First-principles data

| Formula | Symmetry | Method | Average volume per atom [Å^3/atom] | experimental value |
|---|---|---|---|---|
| rhombohedral NaGaO₂ | R3̄m | hybrid DFT (HSE06) | 10.2 | NaGaO2 (Pna21): volume = 13.12 Å³/atom (diffraction) |
| tetragonal FeBi₂ | I4/mcm | DFT (r2SCAN) | 23.9 | - |
| rhombohedral Ba₂BiCl | R3̄m | r2SCAN+rVV10 | 39.5 | - |
| CsScO2 | Fd-3m | DFT (r2SCAN) | 22.9 | - |
| hexagonal KMgAs | P6₃/mmc | r2SCAN+rVV10 | 28.9 | - |
| orthorhombic FeAs₂ | Pnnm | DFT (r2SCAN) | 15.0 | volume = 15.24 Å³/atom (diffraction) |
| rhombohedral K₄BeAs₂ | R3̄m | r2SCAN+rVV10 | 33.7 | volume = 34.33 Å³/atom (diffraction) |
| trigonal Cs₂SnF₆ | P3̄m1 | DFT (r2SCAN) | 19.2 | - |
| half-Heusler ScPtSb | F4̄3m | HSE06+D3 | 20.2 | - |
| KCu2TaSe4 | Ama2 | r2SCAN+rVV10 | 25.3 | volume = 25.52 Å³/atom (diffraction) |
| rhombohedral Ba₂BiBr | R3̄m | r2SCAN+rVV10 | 42.3 | - |
| trigonal Cs₂HfF₆ | P3̄m1 | r2SCAN+rVV10 | 18.8 | volume = 19.65 Å³/atom (diffraction) |
| tetragonal MgBeTe₂ | I4̄2d | hybrid DFT (HSE06) | 27.5 | - |
| Li3LaBi2 | P-3m1 | DFT (r2SCAN) | 24.6 | volume = 24.06 Å³/atom (200 K, diffraction) |
| orthorhombic CeCoSi₂ | Cmcm | DFT (PBE) | 16.8 | - |
| NaCl-type SnAs | - | r2SCAN+rVV10 | 23.4 | - |